DFT results

We ran DFT-PBEsol on β-SbO2 (C2/c) (+3% uniaxial strain along [100], other dimensions held) (remark: without LO-TO splitting) and found that its highest-frequency Γ mode without LO–TO splitting is 745 cm^-1. We ran AM05 on antiperovskite Ca3PbO (Pm-3m) (+1% uniaxial strain along [110]) (remark: without LO-TO splitting) and found that its highest-frequency Γ mode without LO–TO splitting is 287 cm^-1. When Zn3Mg2O5 (Cm, no. 8) is calculated with rigid-ion Morse (force field) (remark: without LO-TO splitting), the highest-frequency Γ mode without LO–TO splitting is 656 cm^-1. We ran MACE-MPA-0+D3(BJ) (machine-learned potential) on NaLiNb2Se6 (R3) (remark: without LO-TO splitting) and found that its highest-frequency Γ mode without LO–TO splitting is 285 cm^-1. When GaTiLa2O6 (P4/mmm, no. 123) is calculated with PET-OMat-S (machine-learned potential) (remark: without LO-TO splitting), the highest-frequency Γ mode without LO–TO splitting is 652 cm^-1. We ran PET-MAD-S 1.6 (machine-learned potential) on Mg10SSe8Te (Cm, no. 8) (remark: without LO-TO splitting) and found that its highest-frequency Γ mode without LO–TO splitting is 351 cm^-1. Experimentally, NaCl (Fm-3m) has a highest zone-centre phonon of 164 cm⁻¹ (film, far-infrared transmission). When rock-salt NaCl is calculated with PBE+D3(BJ) (remark: doubtful; without LO-TO splitting), the highest-frequency Γ mode without LO–TO splitting is 190 cm^-1. When Hf2Li2O5 (P4/mmm, no. 123) is calculated with DFT (LDA) (remark: without LO-TO splitting), the highest-frequency Γ mode without LO–TO splitting is 869 cm^-1. When InAsNi2O6 (R3, no. 146) is calculated with CHGNet 0.3.0 (machine-learned potential) (remark: without LO-TO splitting), the highest-frequency Γ mode without LO–TO splitting is 594 cm^-1. When ilmenite NaSbO3 (R-3) (+1.2% biaxial strain in the (0001) plane) is calculated with DFT-PBE (remark: without LO-TO splitting), the highest-frequency Γ mode without LO–TO splitting is 611 cm^-1. When TaLi2SbO6 (R-3, no. 148) is calculated with DFT-PBE (remark: without LO-TO splitting), the highest-frequency Γ mode without LO–TO splitting is 823 cm^-1. As measured, unstrained CdO (rocksalt, Fm-3m) has a highest zone-centre phonon of 262 cm⁻¹ (infrared measurements). We ran DFT (LDA) on CdO (F-43m) (+1.5% biaxial strain in the (001) plane) (remark: without LO-TO splitting) and found that its highest-frequency Γ mode without LO–TO splitting is 361 cm^-1.